Calculated properties

B2NP [R3m], -1.6% biaxial strain in the (0001) plane by LDA → lowest optical phonon at the zone centre (negative if imaginary) 293.5 cm⁻¹
rhombohedral InAlCdO₄ [R3m] by SevenNet-l3i5 (machine-learned potential) → elastic constant C44 26.83 GPa, Poisson's ratio (Hill average) 0.380, longitudinal speed of sound in a polycrystal 5.853 km/s, transverse speed of sound in a polycrystal 2.577 km/s, elastic Debye temperature 371.0 K
cotunnite hafnia [Pnma], pressurized to 4.5 GPa by PBEsol → volume 9.6 Å³ per atom [measured: HfO2 (P21/c) at ambient pressure: volume 11.53 Å³/atom (diffraction)]
trigonal In₂GaP₃ [P3m1] by r2SCAN → volume 23.9 Å³ per atom